{"formula": "C15 NbCo2", "sg": "Fd-3m", "case": "W substituting for Nb, 1 in 8", "xc": "DFT-r2SCAN", "unit cell dimension a [Å]": 6.657, "mean dopant-site bond length (CN = 16) [Å]": 2.768, "lattice volume change on a per-atom basis [%]": -0.574}
{"formula": "ordered HfGa0.5Al1.5", "sg": "R-3m", "xc": "DFT-r2SCAN", "unit cell dimension a [Å]": 5.251, "lattice parameter c [Å]": 12.73}
{"formula": "RhAl6Ge2", "sg": "P-62m", "xc": "DFT-r2SCAN", "unit cell dimension a [Å]": 6.716, "lattice parameter c [Å]": 3.775, "mass per unit volume [g/cm³]": 4.618, "⟨dNN⟩ [Å]": 2.543, "shortest interatomic contact [Å]": 2.533}
{"formula": "V6IrGa", "sg": "Pm-3", "case": "point defect Ge_Ga, substituted fraction x = 1/4", "xc": "DFT-r2SCAN", "unit cell dimension a [Å]": 4.750, "mean dopant-site bond length (CN = 12) [Å]": 2.653, "lattice volume change on a per-atom basis [%]": -0.053}
{"formula": "beta-molybdenum monoboride", "sg": "Cmcm", "case": "point defect Au_Mo, doped with 12.5% gold", "xc": "DFT-r2SCAN", "unit cell dimension a [Å]": 3.224, "unit-cell edge length b [Å]": 8.498, "lattice parameter c [Å]": 3.070, "mean dopant-site bond length (CN = 7) [Å]": 2.450, "lattice volume change on a per-atom basis [%]": 2.104}
{"formula": "CoAu3Al6", "sg": "P3m1", "xc": "DFT-r2SCAN", "unit cell dimension a [Å]": 4.238, "lattice parameter c [Å]": 10.46, "mass per unit volume [g/cm³]": 8.284, "⟨dNN⟩ [Å]": 2.488, "shortest interatomic contact [Å]": 2.360}
{"formula": "Pa3P4", "sg": "I-43d", "case": "As substituting for P, 1 in 16", "xc": "DFT-r2SCAN", "unit cell dimension a [Å]": 8.309, "mean dopant-site bond length (CN = 9) [Å]": 2.988, "lattice volume change on a per-atom basis [%]": 0.608}
{"formula": "Ba3NbFe2O9", "sg": "P-3m1", "case": "point defect Rh_Fe, substituted fraction x = 1/4", "xc": "DFT-r2SCAN", "unit cell dimension a [Å]": 5.688, "lattice parameter c [Å]": 6.987, "mean dopant-site bond length (CN = 6) [Å]": 2.024, "lattice volume change on a per-atom basis [%]": 0.560}
{"formula": "Sr3SeF3", "sg": "R-3", "case": "point defect Cl_F, substituted fraction x = 1/12", "xc": "DFT-r2SCAN", "unit cell dimension a [Å]": 7.409, "lattice parameter c [Å]": 21.22, "mean dopant-site bond length (CN = 4) [Å]": 2.880, "lattice volume change on a per-atom basis [%]": 3.655}
{"formula": "Cd8S3Se5", "sg": "P3m1", "xc": "DFT-HSE06", "unit cell dimension a [Å]": 4.279, "lattice parameter c [Å]": 27.90}
{"formula": "D019 WIr3", "sg": "P63/mmc", "xc": "DFT-PBEsol", "unit cell dimension a [Å]": 5.493, "lattice parameter c [Å]": 4.387, "expt.": "a = 5.496, c = 4.39 Å (diffraction)"}
{"formula": "LaCu3S3", "sg": "R-3", "case": "point defect Y_La, substituted fraction x = 1/4", "xc": "DFT-HSE06", "unit cell dimension a [Å]": 6.812, "lattice parameter c [Å]": 19.71, "mean dopant-site bond length (CN = 6) [Å]": 2.775, "lattice volume change on a per-atom basis [%]": -1.704}